Calculated properties

With r2SCAN, of the electrons alone, at long wavelengths, we obtain for c-boron nitride a birefringence magnitude of 0.000 and a n of 2.110. When it is measured, the refractive index is 2.117 (zincblende, visible range). When BN (hexagonal layered (hBN), P63/mmc) is measured, the size of the birefringence is 0.9 (single crystal, at 250 nm, optically negative, imaging spectroscopic ellipsometry). With r2SCAN meta-GGA, we obtain for rhombohedral ZnSc<sub>8</sub>Hf<sub>3</sub>Zr<sub>4</sub>N<sub>16</sub> in R-3m, rhombohedral a mean atomic volume of 12 Å³ per atom. With HSEsol, we obtain for monoclinic AgAuI<sub>2</sub> in C2/c, monoclinic an E<sub>form</sub> of -0.2 eV atom⁻¹. Calculations on tetragonal ZnNiPdO<sub>4</sub> in P4<sub>1</sub>22, tetragonal with r2SCAN+U yield a largest atomic magnetic moment of 1.68 μ_B, a magnetisation μ<sub>0M</sub> of 0.00 T and a lowest energy among non-FM spin configurations, referenced to FM of -3 meV per magnetic atom. Calculations on orthorhombic Na<sub>4</sub>NiPtO<sub>4</sub> in Pmmm, orthorhombic (temperature: 300) with HSE06 hybrid DFT yield a lattice thermal cond. κ<sub>latt</sub> ∥ c (T = 300 K, HSE06, Boltzmann eq.) of 3.93 W/(m K). Calculations on trigonal Mg<sub>2</sub>CdAs<sub>2</sub> in P-3m1, trigonal with HSE06 hybrid DFT yield a N<sub>v</sub>*K* for holes (HSE06) of 9.9, a hole mass m<sub>h</sub> along the lowest-mass direction with the HSE06 hybrid functional of 0.15 mₑ, a HSE06-calculated hole mass m<sub>h</sub> along the highest-mass direction of 1.80 mₑ, a min[E<sub>VB1</sub>(k) − E<sub>VB2</sub>(k)] for the top two valence bands near the VBM (HSE06) of 0.30 eV, an assured hole complexity factor calculated with the HSE06 hybrid functional of 9.9 and an assured valence-band density of states effective mass at the HSE06 level of 1.82 mₑ. With HSE06 hybrid DFT, we obtain for Mg2SeS in P-4m2 (temperature: 300) a highest principal lattice thermal conductivity at room temperature from the Peierls–Boltzmann equation with the HSE06 hybrid functional of 21.66 W/(m K), an isotropic average of κ<sub>l</sub> at room temperature in the absence of isotopic disorder (HSE06 Boltzmann transport calculation) of 21.59 W/(m K), a 4ph share of the total scattering rate of heat-carrying phonons at room temperature (HSE06 phonon BTE) of 10.5 %, a phonon mean free path at 50% cumulative lattice thermal conductivity at room temperature (BTE, HSE06) of 104.0 nm, an a-axis lattice thermal conductivity at room temperature (BTE, HSE06) of 21.66 W/(m K) and a lattice thermal conductivity κ<sub>b</sub> at room temperature from HSE06 BTE calculations of 21.66 W/(m K). With HSE06 hybrid DFT, we obtain for YPaO4 in I41/amd a calculated direct band gap of 4.80 eV, a ρ<sub>calc</sub> of 8.37 g/cm³ and an E<sub>hull</sub> (compound itself excluded from the hull) of -150 meV per atom. With DFT (PBEsol), we obtain for hexagonal ScHfInN in P6<sub>3</sub>mc, hexagonal an E<sub>form</sub> of -1.3 eV atom⁻¹. With r2SCAN meta-GGA, we obtain for the (11-22) facet of trigonal YHfTaO<sub>6</sub> in P312, trigonal a γ<sub>surf</sub> of 1.2 J/m^2. Calculations on hexagonal LiTa<sub>2</sub>AsTe<sub>2</sub> in P6<sub>3</sub>/mmc, hexagonal with r2SCAN meta-GGA yield a modulus of rigidity of 47 GPa and a Young's modulus E of 117 GPa. With r2SCAN+rVV10, we obtain for Zn5O8H8Br6 in P-1 a K<sub>0</sub> of 29 GPa.